[DFT-PBE] wurtzite CdTe (space group P63mc): mean atomic volume = 36 Å3/atom; vs observed: CdTe (F-43m): volume 34.01 Å³/atom (diffraction)
[DFT-PBE] trigonal Pb3SSeTe (space group #156): mean atomic volume = 31 Å3/atom
[PET-OMat-S (machine-learned potential)] Fe2PtPd (space group Pmmm): mean atomic volume = 13 Å3/atom
[rev-vdW-DF2] beta-ZrNCl: mean atomic volume = 17 Å3/atom; vs observed: volume 17.29 Å³/atom (diffraction)